First-principles data

Q: What does r²SCAN+rVV10 give for Mg3VN2Se2 (No. 14)?
A: The density ρ is 4.02 g/cc, the E_hull (compound itself excluded from the hull) is 127 meV per atom and the cohesive energy is 4.41 eV/atom.

Q: What does r²SCAN+rVV10 give for YbYI5 (No. 12)?
A: The calculated smallest direct band-gap energy E_g,dir is 0.06 eV.

Task: estimate the DFT (r2SCAN) result for Li7SbSe2 (No. 139).
Answer: bulk modulus B 34 GPa

Task: estimate the r²SCAN+rVV10 result for the (221) surface of CoTe2 (Pa-3).
Answer: γ_surf 0.82 J m-2

Q: What does DFT (r2SCAN) give for MgZn2CoTe4 (No. 121)?
A: The density ρ is 5.11 g/cc, the E_hull (compound itself excluded from the hull) is 55 meV per atom and the cohesive energy is 2.83 eV/atom.

Task: estimate the r²SCAN+U result for Cu8MnTa10F60 (I4/m).
Answer: calculated smallest direct band-gap energy E_g,dir 2.91 eV

Q: What does DFT (r2SCAN) give for Zn3AlCrN4 (No. 1)?
A: The volume is 11.7 Å^3/atom.

Q: What does DFT (r2SCAN) give for the (100) surface plane of BaPtI4 (No. 140)?
A: The γ_surf is 0.19 J m-2.

Task: estimate the BEEF-vdW result for SnS6 (P-1) (compare: mixture) (remark: relaxed again to a c axis 8% longer than its try's).
Answer: BEEF-vdW formation energy -0.148 eV/atom, BEEF-vdW ensemble spread in E_form 0.031 eV/atom, spread in the energy relative to the mixture of competing phases 6 meV per atom and ensemble probability of stability against decomposition into its competing phases 0.00 %

Task: estimate the r²SCAN+DMFT at 600 K with a fixed double counting, paramagnetic result for TiCoRhIn (No. 216) (double counting: fixed, bands: r2scan, kelvin: 600).
Answer: E_g (DMFT, paramagnetic) 0.0 eV, maximum persistent local moment μ_loc (one Cartesian component, paramagnetic DMFT) 0.65 Bohr magnetons and largest single-axis instantaneous local moment from dynamical mean-field theory 1.53 Bohr magnetons

Q: What does r²SCAN+DMFT at 600 K with a fixed double counting, paramagnetic give for Co4Ni3Pd (P4/mmm) (double counting: fixed, bands: r2scan, kelvin: 600)?
A: The E_g (DMFT, paramagnetic) is 0.0 eV, the maximum persistent local moment μ_loc (one Cartesian component, paramagnetic DMFT) is 1.00 Bohr magnetons and the largest single-axis instantaneous local moment from dynamical mean-field theory is 1.65 Bohr magnetons.

Q: What does r²SCAN+rVV10 give for Pd4Hg3Te2 (No. 115)?
A: The net magnetic moment μ is 0.00 μB per atom.

Q: What does PBEsol+DMFT at 600 K, paramagnetic give for Li2MgFeO4 (No. 20) (double counting: following, bands: pbesol, kelvin: 600)?
A: The paramagnetic bandgap E_g calculated with DMFT is 0.7 eV, the maximum persistent local moment μ_loc (one Cartesian component, paramagnetic DMFT) is 3.84 Bohr magnetons and the largest single-axis instantaneous local moment from dynamical mean-field theory is 3.96 Bohr magnetons.

Task: estimate the DFT (r2SCAN) result for Ag2OF (No. 67) (remark: the magnetic order is undecided).
Answer: net magnetic moment μ 0.00 μB per atom

Q: What does DFT (r2SCAN) give for Rh4SbTe3 (No. 194)?
A: The α_V/3 at 300 K (r2SCAN, full QHA) is 13.8 ×10⁻⁶ K⁻¹ and the fraction of the positive contribution to thermal expansion canceled by modes with negative Grüneisen parameters at 300 K (r2SCAN) is 0.00 %.

Q: What does G0W0 with the Bethe-Salpeter equation (from r²SCAN) give for high quartz (silicon(IV) oxide)?
A: The lowest G₀W₀-BSE excitation energy at Q = 0 is 8.55 eV and the calculated excitonic binding energy entering the optical bandgap is 1.14 eV.

Task: estimate the DFT (r2SCAN) result for the (211) surface plane of VW (No. 221).
Answer: γ_surf 3.43 J m-2

Q: What does DFT (r2SCAN) give for titanium(IV) carbide (TiC) (No. 194)?
A: The net magnetic moment μ is 0.00 μB per atom.

Task: estimate the r²SCAN+rVV10 result for Zr5GaBi2 (No. 123).
Answer: net magnetic moment μ 0.00 μB per atom

Q: What does r²SCAN+rVV10 give for the (210) surface plane of ZrNbFe4 (No. 216)?
A: The γ_surf is 2.93 J m-2.

Q: What does DFT (r2SCAN) give for ThB (Cmcm)?
A: The calculated energy gap is 0.00 eV.
Experiment gives ThB (phase not stated) a band gap of 0 eV (a metal, no gap).

Task: estimate the DFT (r2SCAN) result for NiPd2 (No. 139).
Answer: largest local moment 1.08 Bohr magnetons, saturation magnetic polarisation J_s 0.46 T, spin polarization ratio at the Fermi energy (absolute value) 73 % and energy by which FM order is favored over the best competing order 27 meV per magnetic atom

Task: estimate the DFT (r2SCAN) result for WFe4B2P (No. 140).
Answer: ΔH_f -0.16 eV/atom

Task: estimate the DFT (r2SCAN) result for SrHfPtAu2 (No. 11).
Answer: ΔH_f -0.91 eV/atom

Q: What does DFT (r2SCAN) give for Sr7Ga4HfTa4O24 (No. 146)?
A: The density ρ is 7.22 g/cc, the E_hull (compound itself excluded from the hull) is 46 meV per atom and the cohesive energy is 6.26 eV/atom.

Q: What does DFT (r2SCAN) give for BaMgTaN3 (P21/c) (no spin)?
A: The volume is 16.4 Å^3/atom.

Q: What does DFT (r2SCAN) give for the (109) surface plane of NbV2Mn6 (No. 139)?
A: The vacuum work function is 4.49 eV.

Q: What does r²SCAN+U give for MnCrSiO4 (No. 14)?
A: The largest local moment is 4.19 Bohr magnetons, the saturation magnetic polarisation J_s is 0.00 T and the energy by which FM order is favored over the best competing order is -37.6 meV per magnetic atom.

Task: estimate the DFT (r2SCAN) result for NdMn2GeSi (No. 107).
Answer: ΔH_f -0.62 eV/atom

Q: What does r²SCAN+U give for CoZrRuO6 (No. 163)?
A: The largest local moment is 1.52 Bohr magnetons, the saturation magnetic polarisation J_s is 0.00 T and the energy by which FM order is favored over the best competing order is -31 meV per magnetic atom.

Q: What does DFT (r2SCAN) give for bismuth orthophosphate (BiPO4) (No. 198)?
A: The bulk modulus B is 54 GPa.
Experimentally, BiPO4 (monazite-type monoclinic (phase II), P21/c) has a bulk modulus of 101 GPa (300 K, high-pressure powder XRD).

Q: What does DFT (r2SCAN) give for Ba2Sn2Te (No. 166)?
A: The shear modulus μ is 20 GPa and the modulus of elasticity is 50 GPa.